SevenNet-l3i5 (machine-learned potential) run on LaCo₂B₂ (lanthanum cobalt boride) [No. 139] finished: atomic volume = 13.3 Å^3/atom
LDA run on NaGe [Fd-3m] finished: E_f = 0.04 eV/atom
PBEsol run on TiTaSi₂ (titanium tantalum silicide) [No. 187], +2.4% uniaxial strain along [001] finished: atomic volume = 15.2 Å^3/atom
WC run on Nb₃SnSe₂S₆, sheet, +6% biaxial strain in its plane finished: work function = 5.46 eV
CHGNet 0.3.0 (machine-learned potential) run on MnTe [Cmcm], +4.5% biaxial strain in the (001) plane (remark: doubtful) finished: atomic volume = 23.9 Å^3/atom [measured: unstrained MnTe (P63/mmc): volume 25.70 Å³/atom (300 K, diffraction)]
PET-OMat-S (machine-learned potential) run on ordered Ga₀.₅Al₀.₅N [No. 156], -1% biaxial strain in the (0001) plane finished: strain energy Es = 3.050 meV atom⁻¹, mean in-plane stress σ∥ (positive = tensile) = -4.456 GPa
PBE run on cubic double perovskite BYNO, +0.75% uniaxial strain along [111] (remark: doubtful) finished: hole eff. mass (directional harmonic avg.) = 1.460 mₑ
PBEsol run on La₂MnSnO₆ (lanthanum manganese tin oxide) [No. 12], -1% uniaxial strain along [100] finished: a = 9.877 Å, unit-cell edge length b = 5.687 Å, unit-cell parameter c = 5.728 Å, density = 6.875 g/cc, average nearest-neighbour interatomic distance = 2.126 Å, minimum first-shell coordination distance d_min of Sn = 2.062 Å